Calculated properties

Au1 Nb3 (Pm-3n), biaxial ε∥ = -0.5%, (110) plane by GGA-PBEsol => lowest optical phonon at the zone centre (negative if imaginary) 83.03 cm⁻¹
Mg1 O3 Zn2 (I-4m2), biaxial ε∥ = -1.5%, (110) plane by BLYP => computed smallest direct gap 1.647 eV; vs measured: Mg1 O3 Zn2 (alloy, P63mc): band gap 3.99 eV (film, optical transmission)
CrSiTe3 (R-3), +0.8% uniaxial strain along [1-100] by MS1 => largest spin moment on one atom 3.135 μB; vs measured: unstrained CrSiTe3 (rhombohedral van der Waals layered, R-3): ordered moment 2.8 μB (single crystal, for Cr, 2 K, isothermal magnetization)
Ag2 Hg1 S2 Se2 Sn1 (Fmm2), biaxial ε∥ = +1.2%, (001) plane by r²SCAN => lattice constant a 8.326 Å, lattice constant b 8.558 Å, lattice constant c 11.92 Å, density 5.919 g/cm³, mean distance to the nearest neighbour 2.516 Å, shortest distance from Hg to its first shell of neighbours 2.633 Å
Ba3 Hf1 O9 Pb1 Sn1 (P3m1) by LDA (remark: doubtful: it includes the strain energy of another functional's geometry) => energy of formation -2.8 eV/atom
antifluorite dilithium oxide, uniaxial [111] strain of +4.5% by GGA-PBEsol => hole mass (harmonic mean over directions) 1.382 m_e, energy relative to the unstrained cell 5.767 meV/atom, uniaxial stress, positive in tension 5.402 GPa
As1 B1 Ga3 P3 (Amm2) by GGA-PBEsol => lowest optical phonon at the zone centre (negative if imaginary) 76.21 cm⁻¹
Sn1 Sr4 Te5 (I4/mmm), +1.5% [001] uniaxial strain, lateral dimensions fixed by GGA-PBEsol (remark: without LO-TO splitting) => top optical phonon 132 cm-1
Ag1 Lu2 Pt1 (P4/mmm) by SCAN => density of states within about 0.2 eV of the Fermi level 0.507 states/eV per atom, mean Fermi velocity 7.202 10⁵ m/s
bismuth orthoniobate (C2/c), biaxial ε∥ = -2%, (001) plane by HSE => volume 13 Å³/atom; vs measured: unstrained BiNbO4 (P-1): volume 13.55 Å³/atom (diffraction)
Sb2O2Se (I4/mmm) by LDA => lowest optical phonon at the zone centre (negative if imaginary) -53.75 cm⁻¹
cuprous aluminum tetrabromide (I-4), with the lattice vectors of CuAlCl4 by LDA => lowest optical phonon at the zone centre (negative if imaginary) 69.90 cm⁻¹
Cu2Br3Cl (Pm) by r2SCAN+D3(BJ) => net moment 0.3 μB/atom
Be2 K1 Li1 Sb2 (P-3m1) by GGA-PBEsol => elastic constant C13 13.25 GPa, elastic constant C33 51.86 GPa, elastic constant C44 14.61 GPa, Poisson's ratio (Hill average) 0.237, longitudinal speed of sound in a polycrystal 4.196 km/s, transverse speed of sound in a polycrystal 2.462 km/s
In2 Ir1 Li1 (Fm-3m), with the lattice vectors of IrRhIn2 by BEEF-vdW => density of states within about 0.2 eV of the Fermi level 0.375 states/eV per atom, mean Fermi velocity 8.804 10⁵ m/s
KAu2SbSe4 (I-42m), on the lattice of KAg2SbSe4 by HSE (remark: without LO-TO splitting) => top optical phonon 240 cm-1